LiVBr4 [I41md] by DFT-PBEsol -> V/N 23.6 Å³ per atom
monoclinic ordered W₀.₇₅Mo₀.₂₅O₃ [Cm, #8] by DFT-r2SCAN -> V/N 14.0 Å³ per atom
tetragonal CaFe₂Se₄ [I4₁/amd, #141] by MACE-MPA-0 (machine-learned potential) (remark: doubtful: it relaxed to a cell whose proportions differ from the given one's by over 8%) -> V/N 22.2 Å³ per atom
rhombohedral ordered Mg₀.₅Zn₀.₅O [R3m, #160], at p = 4 GPa by PET-MAD-S 1.6 (machine-learned potential) -> V/N 11.5 Å³ per atom
hexagonal Ta₃Al₃C₅ [P6₃/mmc, #194], at p = 10 GPa by DFT-PBEsol -> V/N 10.6 Å³ per atom
hexagonal SbAgSn₂Bi₂ [P6̄m2, #187] by DFT-PBE -> V/N 27.8 Å³ per atom
In2Ga3Sb5 [R3m] by SevenNet-l3i5 (machine-learned potential) -> V/N 32.7 Å³ per atom
BAl2N3 [I-4m2] by DFT-PBEsol -> V/N 8.8 Å³ per atom
rhombohedral BiTiO₃ [R3m, #160], at p = 2.5 GPa by DFT-PBEsol -> V/N 12.1 Å³ per atom
hP12-tungsten diboride [P6₃/mmc, #194] by DFT-PBE -> V/N 9.2 Å³ per atom; vs measured: volume = 8.91 Å³/atom (diffraction)
zinc-blende InSb [F-43m] by DFT-r2SCAN -> V/N 35.3 Å³ per atom; vs measured: volume = 34.12 Å³/atom (diffraction)
orthorhombic ordered In₀.₅Ga₀.₅P₀.₅As₀.₅ [Pmm2, #25] by WC -> V/N 24.5 Å³ per atom
monoclinic Ni₅Ge₃ [C2/c, #15] by DFT-PBEsol -> V/N 12.0 Å³ per atom
trigonal TiMo₂SiC₄ [P3m1, #156], ordered P3m1 structure with 20% unlike-atom pairs by DFT-r2SCAN -> V/N 12.3 Å³ per atom
tetragonal Co₃Pt₂Cu₃ [P4̄m2, #115], under uniaxial strain of +2.25% in the [001] direction by DFT-PBEsol -> V/N 12.1 Å³ per atom
monoclinic ordered Ga₀.₅Sc₀.₅N [Cm, #8] by MACE-MPA-0+D3(BJ) (machine-learned potential) -> V/N 12.7 Å³ per atom
GeSi3O8 [P2/m], +1% biaxial strain in the (001) plane by SevenNet-l3i5 (machine-learned potential) -> V/N 8.5 Å³ per atom
rock-salt TiN [Fm-3m], +1.6% uniaxial strain along [001] by DFT-PBE -> V/N 9.7 Å³ per atom; vs measured: unstrained TiN (Fm-3m): volume = 9.51 Å³/atom (diffraction)
trigonal Hf₃Nb₃Al₂C₄ [P3m1, #156], at p = 6 GPa by SevenNet-0 (machine-learned potential) -> V/N 14.1 Å³ per atom
tetragonal Ru₂PtNi [P4/mmm, #123], under uniaxial strain of +2.4% in the [100] direction by DFT-PBEsol -> V/N 13.2 Å³ per atom
InBN2 [P3m1], at 6 GPa by DFT (LDA) -> V/N 9.8 Å³ per atom
cubic strontium chloride by DFT-PBEsol -> V/N 27.5 Å³ per atom; vs measured: volume = 28.23 Å³/atom (diffraction)
rhombohedral CoPSe₃ [R3̄, #148], at p = 8 GPa by r2SCAN+rVV10 -> V/N 17.4 Å³ per atom
In4AlGa3N7Sb [Pm] by DFT-PBE -> V/N 15.4 Å³ per atom